Calculated properties

ZrAuGa (space group P63/mmc, hexagonal) | PET-OMat-S (machine-learned potential) | Hill shear modulus: 47.38 GPa | E_VRH: 125.1 GPa | elastic stiffness coefficient c11: 218.0 GPa | elastic stiffness coefficient c12: 83.82 GPa | elastic stiffness coefficient c13: 93.83 GPa | elastic stiffness coefficient c33: 115.8 GPa
Hf4CuAl (space group P4/mmm) | PET-OMat-S (machine-learned potential) | Hill shear modulus: 47.32 GPa | E_VRH: 124.0 GPa | elastic stiffness coefficient c11: 168.2 GPa | elastic stiffness coefficient c12: 56.98 GPa | elastic stiffness coefficient c13: 100.0 GPa | elastic stiffness coefficient c33: 130.6 GPa
lead monoselenide (space group I4/mmm, tetragonal) | DFT (LDA) | Hill shear modulus: 34.51 GPa | E_VRH: 86.66 GPa | isotropic Poisson ratio (VRH): 0.255; vs experiment: PbSe (Fm-3m): shear modulus = 26.2 GPa (isotropic average of measured elastic constants), Young's modulus = 64.3 GPa (polycrystal, resonant ultrasound spectroscopy), Poisson's ratio = 0.27 (polycrystal, PECS sintered)
zirconium tritelluride (space group P4/mmm, tetragonal) | MACE-MPA-0 (machine-learned potential) | Hill shear modulus: 11.23 GPa | E_VRH: 31.88 GPa | elastic stiffness coefficient c11: 85.08 GPa | elastic stiffness coefficient c12: 79.36 GPa | elastic stiffness coefficient c13: 36.46 GPa | elastic stiffness coefficient c33: 117.2 GPa
LaCdGa2Al4 (space group P4/mmm) | MACE-MPA-0 (machine-learned potential) (remark: doubtful: it relaxed to a cell whose proportions differ from the given one's by over 8%) | Hill shear modulus: 23.23 GPa | E_VRH: 62.67 GPa | elastic stiffness coefficient c11: 100.9 GPa | elastic stiffness coefficient c12: 39.43 GPa | elastic stiffness coefficient c13: 65.33 GPa | elastic stiffness coefficient c33: 79.98 GPa
Ga2AlAs2Sb (space group P3m1) | DFT (r2SCAN) | Hill shear modulus: 38.40 GPa | E_VRH: 96.00 GPa | elastic stiffness coefficient c11: 118.0 GPa | elastic stiffness coefficient c12: 42.57 GPa | elastic stiffness coefficient c13: 27.92 GPa | elastic stiffness coefficient c33: 143.8 GPa
Ag2GeS3 (space group Cc, monoclinic) | SevenNet-l3i5 (machine-learned potential) | Hill shear modulus: 12.74 GPa | E_VRH: 35.17 GPa | ω_max(Γ) of the simulation cell: 380.7 cm-1 | energy relative to the ordered Imm2 structure: -9.421 meV atom⁻¹ | isotropic Poisson ratio (VRH): 0.380 | v_L (polycrystal): 3.777 km/s
Pd8SbP2 (space group C2/m, monoclinic) | PET-MAD-S 1.6 (machine-learned potential) | Hill shear modulus: 30.10 GPa | E_VRH: 84.60 GPa | isotropic Poisson ratio (VRH): 0.405 | v_L (polycrystal): 4.319 km/s | S-wave velocity of the polycrystalline material: 1.723 km/s | θ_D^el: 233.5 K